Calculated properties

- InI, sheet: rSCAN theoretical band gap 2.42 eV
- Zr3SiO8 in #65, Nb_Zr defect (site 2 of 2), sublattice concentration 1/6: PBE net spin moment of the cell 1 μB, largest spin moment on one atom 0.546 μB
- AgAl3(0 0 1) slab in #12, 5.0 Å slab: vdW-DF-cx (remark: doubtful: it includes the strain energy of another functional's geometry) surface energy 1.02 J/m²
- ordered Hg0.5Zn0.5Se(10-10) slab in #186, 7.2 Å slab: r2SCAN+D3(BJ) ionization potential 5.53 eV
- Zr2SSe3 in Cm, sheet, 1 layer: r2SCAN+D3(BJ) cleavage energy 0.34 J/m²
- NaAgClBr in R3m, (11-20) surface, 8.1 Å film: PBEsol mean distance to the nearest neighbour 2.638 Å, distance between the film's outermost nuclei 6.820 Å, shortest distance between two atoms 2.535 Å
- Zn2STe in R3m: PBE volume 24.6 Å³ per atom
- Ag5CuSn2 in #6, Sb_Sn defect (site 2 of 2), sublattice concentration 1/8: PBEsol density of states within about 0.4 eV of the Fermi level 0.271 states/eV per atom
- In2Ga3AlAs5P in Cm: MACE-MPA-0 (machine-learned potential) longitudinal speed of sound in a polycrystal 4.549 km/s, transverse speed of sound in a polycrystal 2.441 km/s, elastic Debye temperature 277.2 K
- antimony trisulfide (Sb2S3) in #164: PBE+D3(BJ) lattice constant a 3.878 Å, lattice constant c 9.287 Å, density 4.663 g/cm³, mean distance to the nearest neighbour 2.704 Å, mean spacing of the layers 9.287 Å [observed: Sb2S3 (stibnite, Pnma): density 4.57 g/cm³ (298 K)]
- In6SbAs2P3(10-10) slab in #157, 19.5 Å slab: r2SCAN ionization potential 5.00 eV
- IrAl, (110) thin film, thickness: approx. 11 Å: PBEsol theoretical band gap 0.00 eV
- Si7GeC3Sn3 in #8: PET-MAD-S 1.6 (machine-learned potential) volume 18.1 Å³ per atom
- BiYO3(11-20) slab in #156, 7.5 Å slab: PBE theoretical smallest direct gap 2.762 eV [observed: BiYO3 (defective fluorite-type cubic, Fm-3m): smallest direct gap 3.6 eV (film, spectroscopic ellipsometry and optical transmission)]
- NiPtAl14 in #65: PBE (remark: doubtful: it includes the strain energy of another functional's geometry) formation energy -0.19 eV per atom
- TiRuNiAl in #99: PBEsol density of states within about 0.2 eV of the Fermi level 0.374 states/eV per atom, mean Fermi velocity 3.676 10⁵ m/s, shear modulus (Hill average) 96.94 GPa, Young's modulus (Hill average) 250.2 GPa, elastic constant C11 319.9 GPa, elastic constant C12 153.9 GPa